rhombohedral RbGeI3 (R3m), +1.5% biaxial strain in the (10-10) plane
functional: GGA-PBEsol
volume: 40.1 A^3/atom
lab value: unstrained RbGeI3 (Pm-3m): volume = 43.07 Å³/atom (diffraction)